- cubic RbY3F10 (Fm-3m, no. 225): r²SCAN atomic volume 13.9 A^3/atom [experiment: RbY3F10 (P63mc): volume = 13.91 Å³/atom (293 K, diffraction)]
- skutterudite rhodium triarsenide: r²SCAN atomic volume 19.2 A^3/atom [experiment: volume = 18.86 Å³/atom (diffraction)]